| Formula | Symmetry | System | Theory | Result | experiment |
|---|---|---|---|---|---|
| SrBi3Fe3TiO12 | R3 | - | r2SCAN+U | shear modulus 53 GPa; elastic modulus 137 GPa | - |
| Hg2In5Te2 | Cmce | (001) surface | r2SCAN+rVV10 | E_vac − EF 3.94 eV | - |
| ZnSc2S4 | Fd-3m | - | HSE06 | computed bandgap 1.59 eV | band gap = 2.1 eV (powder, 300 K, optical) |
| HfSi2O6 | C2/c | - | r2SCAN | LTC in the direction of easiest heat flow at 300 K from the phonon Boltzmann equation at the r2SCAN level 13.53 W/m·K | - |
| Er2Si4CN6 | P21/c | - | Boltzmann equation in the hybrid HSE06 | κC/(κP + κC) at 300 K (phonon BTE, HSE06) 21.07 %; HSE06-BTE average phonon linewidth normalized by frequency at 300 K 1.52 % | - |
| CuNb2Te4 | P21/m | - | r2SCAN+rVV10 | net magnetization 0.00 μB/atom | - |
| Ta3W | Immm | - | r2SCAN | shear modulus 81 GPa; elastic modulus 217 GPa | - |
| HgIn4Te3 | P-43m | - | HSEsol | calculated density 5.86 g/cm3; energy relative to competing phases 118 meV atom⁻¹ | - |